1. AlV7 in R-3m, rhombohedral: vdW-DF2 density of states within about 0.4 eV of the Fermi level 1.360 states/eV per atom
2. Heusler AlCo2Ta: LDA density of states within about 0.4 eV of the Fermi level 0.791 states/eV per atom, spin polarisation near the Fermi level -5.78 %, largest spin moment on one atom 0.721 μB [measured: ordered moment = 0.75 μB (for Co)]
3. LaIrCoO6 in P312, neutral O vacancy, 27-atom cell: PBEsol density of states within about 0.4 eV of the Fermi level 0.655 states/eV per atom, spin polarisation near the Fermi level -12.64 %, net spin moment of the cell 5.471 μB, largest spin moment on one atom 0.766 μB
4. Al7AuSr2 in P4mm, tetragonal, neutral aluminum vacancy (VAl) (site 4 of 5), 40 atoms per supercell: r2SCAN+SOC density of states within about 0.4 eV of the Fermi level 0.316 states/eV per atom
5. Al6Cu in C2/m, monoclinic: PBEsol density of states within about 0.4 eV of the Fermi level 0.369 states/eV per atom
6. W2Ta2Se5Te3 in P1, triclinic, neutral selenium vacancy (VSe) (site 4 of 5), 24 atoms per supercell: rev-vdW-DF2 density of states within about 0.4 eV of the Fermi level 0.442 states/eV per atom
7. cubic niobium-tin, substitutional molybdenum impurity at the niobium site (MoNb), 1 in every 24 substituted: rev-vdW-DF2 density of states within about 0.4 eV of the Fermi level 1.141 states/eV per atom
8. ZrTiTe4 in P2/m, Li substituting for Ti, 1 in 4: LDA density of states within about 0.4 eV of the Fermi level 0.444 states/eV per atom
9. SnVHf10Sb4 in C2, monoclinic, substitutional tungsten impurity at the hafnium site (W_Hf) (6-fold site), 1 in every 20 substituted: SCAN+rVV10 density of states within about 0.4 eV of the Fermi level 0.734 states/eV per atom
10. Bi2AuY in P4/mmm, tetragonal: r2SCAN+rVV10+SOC density of states within about 0.4 eV of the Fermi level 0.469 states/eV per atom
11. La2InGe2 in P4/mbm: HISS density of states within about 0.4 eV of the Fermi level 0.368 states/eV per atom
12. Ga6Cu3La2 in P31m, trigonal, neutral copper antisite on the gallium site (CuGa) (3-fold site), 33 atoms per supercell: r2SCAN density of states within about 0.4 eV of the Fermi level 0.481 states/eV per atom
13. AuPt3Sr2Si4 in P-4m2, tetragonal: r2SCAN density of states within about 0.4 eV of the Fermi level 0.402 states/eV per atom
14. AgPdF4 in P2_1/c, monoclinic, neutral palladium antisite on the silver site (PdAg), 24 atoms per supercell: PBEsol density of states within about 0.4 eV of the Fermi level 0.466 states/eV per atom
15. GaIn4Zn4Ge3 in P1, triclinic: PBEsol density of states within about 0.4 eV of the Fermi level 0.353 states/eV per atom, energy of mixing from ZnInGa and ZnInGe in the C2/m structure -2.398 meV/atom
16. Ga2Sr5Sb in Fmmm, orthorhombic: MS-B86bl density of states within about 0.4 eV of the Fermi level 0.822 states/eV per atom
17. Cu10AuAg5 in Immm, orthorhombic: PBEsol+D3(BJ) density of states within about 0.4 eV of the Fermi level 0.275 states/eV per atom
18. Cu5Pt6 in P1, triclinic, substitutional cobalt impurity at the copper site (CoCu) (site 4 of 5), 1 in every 15 substituted: PBEsol density of states within about 0.4 eV of the Fermi level 0.815 states/eV per atom, spin polarisation near the Fermi level -12.66 %, net spin moment of the cell 2.924 μB, largest spin moment on one atom 1.937 μB
19. cobalt(II) telluride in P4/nmm, tetragonal, substitutional chlorine impurity at the tellurium site (ClTe), 1 in every 16 substituted: r2SCAN+rVV10+SOC density of states within about 0.4 eV of the Fermi level 0.862 states/eV per atom
20. ZrLaGe in P4/nmm, tetragonal, neutral native lanthanum interstitial (La_i), 24 atoms per supercell: HSE06 density of states within about 0.4 eV of the Fermi level 0.696 states/eV per atom
21. Sn2PtLa in P2_1/m, monoclinic, substitutional zirconium impurity at the lanthanum site (ZrLa) (15-fold site), 1 in every 8 substituted: HSE06 density of states within about 0.4 eV of the Fermi level 0.294 states/eV per atom
22. Fe3Pd2 in P4/mmm, Pt substituting for Pd (site 2 of 2), 25% Pt: r2SCAN density of states within about 0.4 eV of the Fermi level 0.625 states/eV per atom, spin polarisation near the Fermi level -61.92 %, net spin moment of the cell 19.66 μB, largest spin moment on one atom 3.302 μB
23. Ni9CeSi2 in I4_1/amd, tetragonal, substitutional cobalt impurity at the nickel site (CoNi) (12-fold site), 1 in every 18 substituted: HSE06 density of states within about 0.4 eV of the Fermi level 0.443 states/eV per atom
24. Ni3RhSe8 in P-3m1, trigonal, neutral native nickel interstitial (Ni_i), 36 atoms per supercell: rVV10 density of states within about 0.4 eV of the Fermi level 0.508 states/eV per atom
25. Ni2ZrSi3 in C2/m, monoclinic: TASK density of states within about 0.4 eV of the Fermi level 0.335 states/eV per atom
26. Rh3TbB in Pm-3m, cubic, neutral terbium vacancy (VTb), 35 atoms per supercell: PBEsol density of states within about 0.4 eV of the Fermi level 1.762 states/eV per atom, spin polarisation near the Fermi level -67.21 %, net spin moment of the cell 39.64 μB, largest spin moment on one atom 6.054 μB
27. NiCo3As3S5 in R3, rhombohedral: GAM density of states within about 0.4 eV of the Fermi level 0.540 states/eV per atom
28. NiCo4Nb in F-43m, cubic, substitutional tantalum impurity at the niobium site (TaNb), 1 in every 4 substituted: PBEsol density of states within about 0.4 eV of the Fermi level 1.462 states/eV per atom, spin polarisation near the Fermi level -54.05 %, net spin moment of the cell 15.49 μB, largest spin moment on one atom 1.004 μB
29. A15 AlMo3, substitutional tungsten impurity at the aluminum site (WAl), 1 in every 8 substituted: PBEsol density of states within about 0.4 eV of the Fermi level 0.518 states/eV per atom
30. SnPtRh2 in P4/mmm, tetragonal, neutral platinum antisite on the rhodium site (PtRh), 32 atoms per supercell: r2SCAN density of states within about 0.4 eV of the Fermi level 0.746 states/eV per atom
31. Al2Ru3B2 in Cmmm, orthorhombic, substitutional gallium impurity at the aluminum site (GaAl), 1 in every 10 substituted: PBEsol density of states within about 0.4 eV of the Fermi level 0.427 states/eV per atom
32. ZnY6Se5 in C2/m, monoclinic: PBEsol density of states within about 0.4 eV of the Fermi level 0.400 states/eV per atom